DFT results

Task: estimate the DFT (LDA) result for MgCuPCl (Pmm2) (at 3 GPa).
Answer: cell volume per atom 19 A^3/atom

Task: estimate the PBE+U result for GdGa3B4O12 (R32).
Answer: maximum site-projected spin moment 6.840 μB

Q: What does DFT-PBE give for Be<sub>8</sub>MnZn<sub>4</sub> (I4/mmm)?
A: The a-axis lattice constant is 7.804 angstrom and the c is 4.509 angstrom.

Task: estimate the DFT-r2SCAN result for body-centered cubic Ru (remark: doubtful: the cell is unstable against strain in DFT).
Answer: C11 65.82 GPa, C12 428.6 GPa and C44 190.5 GPa

Task: estimate the DFT-PBEsol result for MgWO<sub>4</sub> (I4<sub>1</sub>/amd).
Answer: crystallographic density D<sub>x</sub> 5.937 g/cm^3, average nearest-neighbor distance ⟨d<sub>NN</sub>⟩ 1.828 angstrom, a-axis lattice constant 6.736 angstrom, c 6.710 angstrom and ⟨d<sub>NN</sub>⟩ (W site, 4-fold coordination) 1.788 angstrom
Experiment gives MgWO4 (P2/c) a density of 6.89 g/cm³.

Q: What does DFT-r2SCAN give for AlSn (P-6m2) (-3% uniaxial strain along [0001]) (remark: doubtful)?
A: The elastic strain energy is 8.431 meV atom⁻¹.

Q: What does DFT-PBE give for TaVSe<sub>5</sub> (I4mm)?
A: The computed band gap is 0.0 eV.

Task: estimate the DFT-PBE result for a two-dimensional crystal of ordered W<sub>0.5</sub>Mo<sub>0.5</sub>SSe.
Answer: lowest optical phonon frequency at Γ (imaginary shown as negative) 63.06 1/cm

Q: What does PBEsol+D3 give for Al<sub>3</sub>PAsSb (P3m1)?
A: The B<sub>0</sub> is 69 GPa.

Task: estimate the DFT-r2SCAN result for SrAl<sub>2</sub>TiO<sub>6</sub> (R32).
Answer: hole effective mass (harmonic mean over directions) 1.353 mₑ

Task: estimate the DFT (LDA) result for SrHfMn<sub>2</sub>Ga<sub>10</sub> (Pmmm) (-1.2% biaxial strain in the (001) plane).
Answer: a-axis lattice constant 4.086 angstrom, length of lattice vector b 6.647 angstrom, c 8.351 angstrom, crystallographic density D<sub>x</sub> 7.857 g/cm^3, average nearest-neighbor distance ⟨d<sub>NN</sub>⟩ 2.535 angstrom and shortest Mn nearest-neighbour distance 2.392 angstrom

Q: What does DFT-PBE give for a two-dimensional crystal of TiSSe?
A: The electron affinity (EA) is 5.7 eV.

Task: estimate the GLLB-SC result for AlB<sub>2</sub>N<sub>3</sub> (Cmc2<sub>1</sub>) (at 4 GPa).
Answer: computed minimum direct band gap 7.204 eV

Q: What does DFT-PBEsol give for Ag2InN2I (I-4m2) (+0.5% biaxial strain in the (001) plane)?
A: The computed band gap is 0.0 eV.

Q: What does DFT-PBEsol give for Li<sub>4</sub>Fe<sub>3</sub>NiO<sub>8</sub> (R-3m) (-1.2% biaxial strain in the (0001) plane)?
A: The maximum site-projected spin moment is 1.122 μB and the average of the two in-plane principal stresses (tension taken as positive) is -4.237 GPa.

Q: What does PET-MAD-S 1.6+D3(BJ) (machine-learned potential) give for paraelectric LiNbO<sub>3</sub> (R-3c)?
A: The cell volume per atom is 10 A^3/atom.
In experiments on it, the volume is 10.29 Å³/atom (diffraction).

Task: estimate the DFT (LDA) result for Ba2LaNbO6 (C2/m).
Answer: hole effective mass (harmonic mean over directions) 1.509 mₑ

Task: estimate the HSE06@PBE result for RbAuSe (Cmcm) (+2.4% biaxial strain in the (100) plane, other dimensions held).
Answer: computed band gap 2.6 eV

Task: estimate the DFT-HSE06 result for BaSe<sub>3</sub> (P-42<sub>1</sub>m) (-3% uniaxial strain along [100]).
Answer: computed band gap 1.6 eV
As measured, unstrained BaSe3 (P-421m) has a band gap of 1.6 eV (powder, optical absorption edge).

Q: What does DFT (LDA) give for ordered TiS<sub>0.4</sub>Se<sub>1.6</sub> (P-3m1)?
A: The electronic DOS in a window of about ±0.4 eV centered on the Fermi energy is 0.336 states/eV per atom.

Q: What does DFT-PBE give for V2NbN3 (P-6m2)?
A: The cell volume per atom is 9 A^3/atom.

Q: What does optB88-vdW give for WNb2ReS8 (P-6m2)?
A: The cell volume per atom is 19 A^3/atom.

Q: What does DFT-PBE give for ordered Hf<sub>0.5</sub>Zr<sub>0.5</sub>O<sub>2</sub> (Pban) (+2% biaxial strain in the (100) plane)?
A: The elastic strain energy is 9.504 meV atom⁻¹ and the average of the two in-plane principal stresses (tension taken as positive) is 6.566 GPa.

Task: estimate the DFT-PBE result for ordered Cd<sub>0.5</sub>Zn<sub>0.5</sub>Te (Pmc2<sub>1</sub>).
Answer: cell volume per atom 33 A^3/atom

Q: What does MACE-MPA-0 (machine-learned potential) give for ordered CdS<sub>0.5</sub>Se<sub>0.5</sub> (P-4m2) (on the lattice of Hg2SSe)?
A: The lowest optical phonon frequency at Γ (imaginary shown as negative) is 45.67 1/cm.

Q: What does DFT-PBEsol give for TiWSi<sub>4</sub> (F222)?
A: The electronic DOS g(E<sub>F</sub>) is 0.325 states/eV per atom.

Task: estimate the DFT-PBE result for ordered Sn<sub>0.5</sub>Si<sub>0.5</sub> (Pmma) (remark: without LO-TO splitting).
Answer: highest phonon wavenumber at q = 0 (without LO–TO splitting) 387 1/cm

Task: estimate the HSE06@PBE result for ordered SnS<sub>1.25</sub>Se<sub>0.75</sub> (P3m1) (+2.4% biaxial strain in the (0001) plane, other dimensions held).
Answer: computed minimum direct band gap 1.650 eV
In the lab, unstrained SnS1.25Se0.75 (alloy, P-3m1) shows an optical gap of 1.71 eV (300 K, piezoreflectance).

Task: estimate the DFT (LDA) result for Mo3WSi8 (Immm) (remark: doubtful: it includes the strain energy of another functional's geometry).
Answer: E<sub>form</sub> -0.6 eV/atom

Task: estimate the WC result for a two-dimensional crystal of TiF<sub>3</sub> (+1% biaxial strain in its plane).
Answer: work function Φ 4.7 eV

Q: What does SevenNet-l3i5 (machine-learned potential) give for Li<sub>2</sub>PbNb<sub>2</sub>O<sub>7</sub> (I4/mmm) (remark: without LO-TO splitting)?
A: The highest phonon wavenumber at q = 0 (without LO–TO splitting) is 766 1/cm.

Q: What does PET-OMat-S (machine-learned potential) give for Fe<sub>2</sub>CoPd (P4/mmm)?
A: The C44 is 90.05 GPa.